According to PBEsol, HgPtF6 in R-3m, rhombohedral has a formation enthalpy of -1.33 eV per atom.
At the TPSS level, WPb2 in P6_222, hexagonal (remark: doubtful: it includes the strain energy of another functional's geometry) shows a formation enthalpy of 1.08 eV per atom.
According to PBEsol, NbTa2CN2 in P-6m2, hexagonal has a formation enthalpy of -1.03 eV per atom.
According to PET-OMat-S (machine-learned potential), ReSSe in P6_3mc, hexagonal (remark: doubtful: it includes the strain energy of another functional's geometry) has a formation enthalpy of -0.18 eV per atom.
At the LDA level, Ge2SbAlSe5 in P3m1, trigonal shows a formation enthalpy of -0.39 eV per atom.
According to PBEsol, InGa2As3 in P3m1, trigonal has a formation enthalpy of -0.25 eV per atom.
At the RPBE level, ZnCdO2 in P4/mmm (remark: doubtful: it includes the strain energy of another functional's geometry) shows a formation enthalpy of -0.91 eV per atom.
At the PBE level, MnFePd6 in P4/mmm, tetragonal shows a formation enthalpy of -0.17 eV per atom.
According to PBE, HfNbO4 in Pc (remark: doubtful: it includes the strain energy of another functional's geometry) has a formation enthalpy of -2.91 eV per atom.
At the r2SCAN level, GeSSe in P2_1/m, monoclinic (remark: doubtful: it includes the strain energy of another functional's geometry) shows a formation enthalpy of -0.19 eV per atom.
According to PBEsol, TaReS2Se2 in P3m1, trigonal (remark: doubtful: it includes the strain energy of another functional's geometry) has a formation enthalpy of -0.63 eV per atom.
At the SCAN level, Ta2Ga in P63/mmc shows a formation enthalpy of -0.18 eV per atom.
At the SevenNet-0 (machine-learned potential) level, SnSb in P6/mmm, hexagonal shows a formation enthalpy of 0.08 eV per atom.
According to PBEsol, ZrSeS in P2_13, cubic has a formation enthalpy of -1.17 eV per atom.
As measured, HfAl3 (I4/mmm) has a formation enthalpy of -148 kJ/mol (give or take 0.021, at 300 K, by direct drop calorimetry). According to TPSS, D023 HfAl3 in I4/mmm, tetragonal has a formation enthalpy of -0.41 eV per atom.
At the r2SCAN level, TaWSi2 in R-3m, rhombohedral shows a formation enthalpy of 0.31 eV per atom.